With SevenNet-0 (machine-learned potential), we obtain for As₃CuMg₄ [No. 187] (at 4 GPa) (remark: doubtful: it relaxed to a cell whose proportions differ from the given one's by over 8%) a volume of 19.5 Å³ per atom.
Calculations on Ni [I4/mmm] with EAM (force field) yield a volume of 10.9 Å³ per atom. As measured, Ni (Fm-3m) has a volume of 10.94 Å³/atom (293 K, diffraction).
With SevenNet-l3i5 (machine-learned potential), we obtain for BN (boron nitride) [No. 216] (at 6 GPa) a volume of 5.8 Å³ per atom. In the lab, BN (F-43m) at ambient pressure shows a volume of 5.91 Å³/atom (diffraction).
Calculations on Fe [Fm-3m] (no spin) with PBE yield a volume of 10.3 Å³ per atom. In experiments on Fe (Fm-3m), the volume is 11.58 Å³/atom (diffraction).
With PET-MAD-S 1.6 (machine-learned potential), we obtain for HgSTe₅Zn₅ [No. 156] a volume of 28.1 Å³ per atom.
Calculations on orthorhombic palladium monogermanide with PBE yield a volume of 16.6 Å³ per atom. In the lab, it shows a volume of 15.75 Å³/atom (diffraction).
With rev-vdW-DF2, we obtain for NaBiS2 [R-3m] a volume of 23.8 Å³ per atom.
With PBE, we obtain for Co₅Pd [No. 187] (+1.2% biaxial strain in the (11-20) plane) a volume of 11.9 Å³ per atom.
Calculations on CaTiO₃ (calcium titanium trioxide) [No. 99] with PET-OMat-S+D3(BJ) (machine-learned potential) yield a volume of 11.9 Å³ per atom. Experiment gives CaTiO3 (Pnma) a volume of 11.18 Å³/atom (diffraction).
Calculations on InPPt₂Y [No. 129] with PBEsol yield a volume of 19.1 Å³ per atom.
With PBE, we obtain for HfN₂V [No. 47] (-2.25% biaxial strain in the (001) plane) a volume of 10.2 Å³ per atom.
With PET-MAD-S 1.6 (machine-learned potential), we obtain for NaCl-type scandium monobismuthide (+0.5% uniaxial strain along [111]) a volume of 27.3 Å³ per atom.
Calculations on O₈Ti₃Zr [No. 6] (+2% uniaxial strain along [100]) with rigid-ion Morse (force field) (remark: doubtful) yield a volume of 17.9 Å³ per atom.
With PBE+U, we obtain for CsBe3NiF9 [P-6c2] a volume of 14.3 Å³ per atom.
With PBE, we obtain for Mg2Si [Fm-3m] a volume of 21.4 Å³ per atom. When Mg2Si (Fm-3m) is measured, the volume is 21.34 Å³/atom (diffraction).
With PET-MAD-S 1.6 (machine-learned potential), we obtain for GaHfN2F [P-6m2] a volume of 12.0 Å³ per atom.
With LDA, we obtain for BiO₁₀TaV₂ [No. 6] a volume of 13.3 Å³ per atom.
With PET-MAD-S 1.6 (machine-learned potential), we obtain for zinc blende indium monophosphide (-0.75% uniaxial strain along [110]) a volume of 25.6 Å³ per atom. Experiment gives unstrained InP (F-43m) a volume of 25.03 Å³/atom (diffraction).
With PBEsol, we obtain for Ag₃Cu₃Sn₂ [No. 187] (-1.2% uniaxial strain along [1-100]) a volume of 16.1 Å³ per atom.
Calculations on Bi₂Te₃ (dibismuth tritelluride) [No. 166] (+0.8% biaxial strain in the (0001) plane) with PBE+D3(BJ) yield a volume of 33.9 Å³ per atom. Experiment gives unstrained Bi2Te3 (R-3m) a volume of 33.95 Å³/atom (diffraction).
With PBEsol, we obtain for HgTe₂Zn [No. 115] a volume of 31.0 Å³ per atom.
Calculations on Se₃SnSr [No. 186] with r2SCAN yield a volume of 29.8 Å³ per atom.
Calculations on CoInNb₂S₂ [No. 6] (+3% biaxial strain in the (001) plane) with PBE yield a volume of 17.0 Å³ per atom.
Calculations on eta carbide (Fe₂C) (+1.5% biaxial strain in the (100) plane) with PBEsol yield a volume of 9.4 Å³ per atom.
Calculations on MoS₂Se₂V [No. 187] (at 3 GPa) with LDA yield a volume of 17.0 Å³ per atom.
Calculations on NiO₆Pr₂Ti [No. 225] (at 12 GPa) with MACE-MPA-0 (machine-learned potential) yield a volume of 11.4 Å³ per atom.
Calculations on As₂Ga₄NP [No. 8] with GFN1-xTB (tight binding) yield a volume of 20.5 Å³ per atom.
Calculations on NPbSbZr [No. 156] with PBE yield a volume of 24.3 Å³ per atom.
Calculations on orthorhombic sodium borofluoride with PBEsol yield a volume of 12.2 Å³ per atom. In experiments on it, the volume is 12.11 Å³/atom (diffraction).
Calculations on MoS₈VW₂ [No. 25] (+1.5% biaxial strain in the (010) plane) with GFN1-xTB (tight binding) yield a volume of 17.1 Å³ per atom.
With PBE, we obtain for Ag2In [Pmm2] (-1.2% biaxial strain in the (100) plane) a volume of 20.0 Å³ per atom.
With PBEsol, we obtain for bromellite (beryllium monoxide) a volume of 6.9 Å³ per atom. Measurements on it find a volume of 6.90 Å³/atom (diffraction).